DFT results

Crystal, Symmetry, System, Theory, Remark, Result, lab value
cobalt monosilicide, F-43m, -, MACE-MPA-0 (machine-learned potential), -, total-energy difference E − E_P213 984.8 meV/atom, -
HInO2, Pa-3, started as P213, LDA, -, E_form -1.73 eV per atom, -
AlGa2In2N5, C2221, -0.5% uniaxial deformation along [010], PBE, -, mh* (harmonic average over directions) 0.273 m_e; energy relative to the unstrained structure 0.143 meV/atom; uniaxial stress (tension positive) -0.614 GPa, -
NdNi2Pr4Zn3, P4/mmm, -, PBE, -, average volume per atom 24.0 A^3/atom, -
AlO3Y, P3m1, -, r2SCAN, -, electron effective mass m* 0.41 m_e, -
spinel cadmium gallate, Fd-3m, -, PW91, -, E_form -1.67 eV per atom, formation enthalpy = -324.1 kcal/mol (298 K)
ordered In0.5Al0.5N, P3m1, "(0001) biaxial strain, ε = +1%", PBEsol, -, mh* (harmonic average over directions) 0.398 m_e; energy relative to the unstrained structure 2.418 meV/atom; avg. in-plane stress (+ = tension) 2.909 GPa, -
ordered Ga0.5Al0.5P, P3m1, -, PBEsol, -, min. optical phonon freq. at Γ (imag. as negative) 85.67 cm-1, -
Ti2NbC2N, I4mm, on the lattice of Ti2VC2N, SCAN, -, N(E) within ~0.2 eV of EF 0.298 states/eV per atom, -
HgMgSeTe, R3m, -, HSE06, -, theoretical band-gap energy 1.02 eV, -
AgZrS2, R3m, -, PBE, -, min. optical phonon freq. at Γ (imag. as negative) 39.22 cm-1, -
O4TaW, P-6m2, -, PBE+D3(BJ), -, average volume per atom 12.0 A^3/atom, -
2H-SSeW, P63mc, applied [0001]–[11-20] shear of +5.4%, HSE06, -, theoretical smallest direct gap 2.229 eV, "SSeW (alloy, P63/mmc): optical gap = 1.77 eV (1 layer, micro-photoluminescence peak)"
Al9NbTa2, C2/m, -, MACE-MPA-0 (machine-learned potential), -, average volume per atom 15.3 A^3/atom, -
CuInNa2P2, P-4m2, -, PBE, -, E_form -0.27 eV per atom, -
silver chromium disulfide, R3m, -, PBE, without LO-TO splitting, highest Γ-point phonon frequency 362 cm-1, -